Simulation summary

tetragonal AuMn$_2$Zn (space group P4/mmm, tetragonal), uniaxial strain ∥ [110]: +1% by DFT (PBEsol) => mean strain normal to the load axis -0.284 %
trigonal Al$_3$In$_2$N$_6$Sc (space group P3m1, trigonal) by vdW-DF-C09 => calculated minimum direct energy gap 0.868 eV
monoclinic GeN$_4$SiZn$_2$ (space group P2$_1$, monoclinic), biaxial ε$_∥$ = +4.5%, (100) plane by PET-OMat-S (machine-learned potential) => E$_{strained}$ − E$_{unstrained}$ 47.95 meV atom⁻¹, mean biaxial stress (tension positive) 14.28 GPa
orthorhombic AlN$_3$ScY (space group Imm2, orthorhombic), 4 GPa by DFT (PBEsol) => atomic volume 11.2 A^3/atom
tetragonal CuLi$_2$NaSe$_4$Ti (space group P$\bar{4}$2m, tetragonal) by hybrid DFT (HSE06) => calculated band gap 2.58 eV
orthorhombic Al$_2$Ga$_3$N$_2$Sb$_3$ (space group Imm2, orthorhombic) by PET-MAD-S 1.6 (machine-learned potential) (remark: without LO-TO splitting) => maximum zone-center phonon frequency (no LO-TO splitting) 696 cm⁻¹
Ta3SbO10 (space group Pm) by DFT (PBE) => hole effective mass m$_h$* harmonically averaged over directions 2.198 m0
BaPbZr2O6 (space group Pmm2) by DFT (PBEsol) => a-axis length 4.165 angstrom, lattice constant b 8.324 angstrom, cell length c 4.201 angstrom, ρ 7.103 g/cm³, mean NN distance 2.180 angstrom, d$_{min}$(Ba–first shell) 2.854 angstrom
MgCdZnO3 (space group Cm), +1% biaxial strain in the (001) plane by HSE06@PBE => calculated minimum direct energy gap 2.303 eV
orthorhombic BST50 (BaSrTi$_2$O$_6$) (space group Amm2, orthorhombic) by GLLB-SC => calculated minimum direct energy gap 4.296 eV [measured: BaSrTi2O6 (alloy, Pm-3m): smallest direct gap = 3.96 eV (film, optical transmittance)]
Mg14AlSb (space group P-6m2), -1.2% biaxial strain in the (10-10) plane by BLYP (remark: doubtful) => E$_{strained}$ − E$_{unstrained}$ 1.077 meV atom⁻¹
β-manganese pyrovanadate, uniaxial strain ∥ [100]: +1.5% by DFT (PBE) => atomic volume 12.7 A^3/atom [measured: unstrained Mn2V2O7 (C2/m): volume = 12.85 Å³/atom (diffraction)]
β-gallium nitride by PET-OMAD-S (machine-learned potential) => atomic volume 11.4 A^3/atom [measured: GaN (P63mc): volume = 11.52 Å³/atom (diffraction)]
monoclinic AsNbPTa (space group Cm, monoclinic), -2.25% biaxial strain in (010), no Poisson relaxation by SevenNet-l3i5 (machine-learned potential) => E$_{strained}$ − E$_{unstrained}$ 22.39 meV atom⁻¹, mean biaxial stress (tension positive) -9.728 GPa
rhombohedral ordered Mg$_{0.75}$Zn$_{0.25}$O (space group R$\bar{3}$m, rhombohedral), biaxial ε$_∥$ = -1.5%, (10$\bar{1}$0) plane by rigid-ion Morse (force field) => atomic volume 9.2 A^3/atom
cubic La$_2$O$_6$TiV (space group Fm$\bar{3}$m, cubic) by MS2 => net spin moment 0.24 μB per atom
monoclinic Cd$_3$S$_3$SeZn (space group Pm, monoclinic), uniaxial strain ∥ [010]: +0.75% by Stillinger-Weber (force field) => atomic volume 24.4 A^3/atom
hexagonal CdK$_2$Sb$_2$Zn (space group P$\bar{6}$m2, hexagonal) by DFT (r2SCAN) => atomic volume 33.1 A^3/atom
monoclinic As$_4$LaMn$_4$Rb (space group C2/m, monoclinic) by WC (remark: doubtful: it includes the strain energy of another functional's geometry) => enthalpy of formation -0.46 eV per atom
ScB5P6 (space group Amm2) by PBE+D3(BJ) => enthalpy of formation 0.19 eV per atom
monoclinic hafnia, 9 GPa by DFT (PBEsol) => static ε$_r$ 16.5 [measured: HfO2 (monoclinic, P21/c) at ambient pressure: static permittivity = 17]
CsCl-type RuZr, biaxial ε$_∥$ = +2.4%, (001) plane by DFT (PBEsol) => atomic volume 17.4 A^3/atom [measured: unstrained RuZr (Pm-3m): volume = 17.16 Å³/atom (diffraction)]
SnSi3 (space group P-4m2), +2% biaxial strain in the (110) plane by SevenNet-0 (machine-learned potential) (remark: without LO-TO splitting) => maximum zone-center phonon frequency (no LO-TO splitting) 407 cm⁻¹
orthorhombic Al$_2$Sn (space group Immm, orthorhombic), 4 GPa by WC => mean density of states in a window of roughly ±0.2 eV centred on E$_F$ 0.431 states/eV per atom, average v$_F$ 14.44 10⁵ m/s